DFT results

[r²SCAN] alpha-LiNH2 (I-4) (remark: without LO-TO splitting): highest-frequency Γ mode without LO–TO splitting = 3508 1/cm [experiment: highest zone-centre phonon = 3310 cm⁻¹ (powder, FT-IR transmission)]
[r2SCAN+rVV10] BaTi2O5 (barium titanium oxide) (C2/m) (remark: without LO-TO splitting): highest-frequency Γ mode without LO–TO splitting = 889 1/cm [experiment: BaTi2O5 (C2): highest zone-centre phonon = 881.5 cm⁻¹ (confocal Raman)]
[r2SCAN+rVV10] BaMg2F6 (barium magnesium fluoride) (P4/mmm) (remark: without LO-TO splitting): highest-frequency Γ mode without LO–TO splitting = 495 1/cm
[r²SCAN] SmBiV2O8 (samarium bismuth vanadium oxide) (I-4) (remark: without LO-TO splitting): highest-frequency Γ mode without LO–TO splitting = 839 1/cm